DFT results

PBE predicts that Ga2AsSb [R3m] (on the lattice of In2AsSb) has an average nearest-neighbor distance of 2.711 angstrom and a Ga-site bond length averaged over the 4 nearest neighbours of 2.780 angstrom.
LDA predicts that Al2BiScO6 [I-42m] (P = 10 GPa) has a cell length a of 5.057 angstrom, a unit cell dimension c of 7.334 angstrom, a theoretical density of 7.153 g/cm³, an average nearest-neighbor distance of 1.928 angstrom, a shortest bond length from O to its first coordination sphere of 1.834 angstrom and a longest O bond length in the first coordination shell of 1.856 angstrom.
PBEsol gives GaB4P5 [Cm] ((001) in-plane biaxial strain of -1.2%) a longest P bond length in the first coordination shell of 1.990 angstrom and a strain perpendicular to the (001) plane of 0.525 %.
PBEsol gives ordered Al0.75In0.25N [I4/mmm] (uniaxial strain ε = -1.2% along [001]) a V/N of 9.5 Å³ per atom.
MACE-MPA-0 (machine-learned potential) predicts that Bi2NiRu [P-3m1] has an elastic constant C44 of 57.87 GPa, a ν (Hill average) of 0.334, a longitudinal wave speed cL in a polycrystal of 3.491 km s⁻¹, a S-wave velocity of the polycrystalline material of 1.743 km s⁻¹ and a ΘD (elastic) of 213.9 K.
PBEsol predicts that ordered Ba0.5Ca0.5HfO3 [I-42m] (P = 3 GPa) has a volumetric change of -1.811 %.
SCAN gives zinc-blende Sn0.5Ge0.5 (remark: doubtful) a density of states within about 0.2 eV of the Fermi energy of 0.034 states/eV per atom.
PBEsol gives Fe4S2TeSe [P-6m2] a density of states within about 0.2 eV of the Fermi energy of 0.980 states/eV per atom.
PET-MAD-S 1.6 (machine-learned potential) predicts that InGa2ScN4 [P3m1] has an E_f of -0.77 eV/atom.
PBEsol predicts that FeSi-type RuGe ((001) in-plane biaxial strain of +0.75%) has an energy difference ΔE with respect to the unstrained lattice of 1.190 meV/atom and an average in-plane normal stress (+ tensile, − compressive) of 1.822 GPa.
PBEsol predicts that chalcopyrite copper indium diselenide has a V/N of 24.1 Å³ per atom. Measurements on it find a volume of 24.30 Å³/atom (293 K, diffraction).
PBE+D3(BJ) gives ordered AlP0.5As0.5 [P3m1] ((0001) in-plane biaxial strain of +3%) a lowest zone-center optical phonon frequency (negative if imaginary) of 87.69 cm⁻¹.